crystal; space group; case; theory; remark; volume per atom [Å3/atom]; measured
BaCo2Si; Pmmn; -; MACE-MPA-0 (machine-learned potential); -; 20.5; -
VNi2; I4/mmm; -; PET-OMat-S (machine-learned potential); -; 11.6; VNi2 (Immm): volume 11.57 Å³/atom (diffraction)
InBi; I4/m; -; DFT-r2SCAN; -; 30.5; InBi (P4/nmm): volume 29.88 Å³/atom (diffraction)
LaYO3; R-3; -; DFT-HSE06; -; 16.0; -
CH3GeNO; Pnma; -; r2SCAN+D3(BJ); -; 12.5; -
spinel Si3N4; -; -; MACE-MPA-0 (machine-learned potential); -; 8.5; Si3N4 (P63/m): volume 10.39 Å³/atom (200 K, diffraction)
Sc4Ag2LiAl; R-3m; -; PET-OMat-S (machine-learned potential); -; 20.3; -
GaBNAs; Cmm2; -; rVV10; -; 18.1; -
C11H20P2O3; P1; -; r2SCAN+D3(BJ); doubtful: the cell isn't fully relaxed; 9.6; -
Sr3Bi2; P-3m1; -; HSEsol; -; 39.3; -
Lu2Pt2In; P4/mbm; -; DFT-r2SCAN; -; 20.8; -
MnCo2Ge; Fm-3m; +1% biaxial strain in the (111) plane; DFT-r2SCAN; -; 11.7; -
K2BaCd2S4; C2/m; -; PET-MAD-S 1.6 (machine-learned potential); -; 30.3; -
Ti3Cu2Al4; C2/m; -; PET-OMAD-S (machine-learned potential); -; 14.8; -
C6H4S4; P2_1/c; -; PET-MAD-S 1.6+D3(BJ) (machine-learned potential); -; 13.2; volume 13.96 Å³/atom (150 K, diffraction)
Nb3Mo2CrC2N4; Cm; -; DFT-PBEsol; -; 10.1; -
CoAg7; Fm-3m; -; DFT-HSE06; not the ground state; 17.2; -
Nb3Co8Pt; P3m1; at 3 GPa; PET-OMat-S (machine-learned potential); -; 12.4; -
CoNiSi2; P2_1; -; DFT-r2SCAN; -; 10.8; -
CuMnO2; P-1; -2% biaxial strain in the (001) plane; DFT-PBEsol; -; 10.8; unstrained CuMnO2 (C2/m): volume 11.38 Å³/atom (diffraction)
Zn6SSe2Te3; Pm; -; Stillinger-Weber (force field); -; 25.1; -
InGa4P4Sb; Imm2; -; GFN1-xTB (tight binding); -; 24.0; -
Mg2GeSiO6; Cc; -2.4% uniaxial strain along [001]; rigid-ion Morse (force field); doubtful: this method may have relaxed the cell to another structure than the given one; 11.3; -
tetragonal TiIr; -; -2.4% uniaxial strain along [001]; DFT-r2SCAN; -; 14.8; unstrained TiIr (P4/mmm): volume 14.74 Å³/atom (diffraction)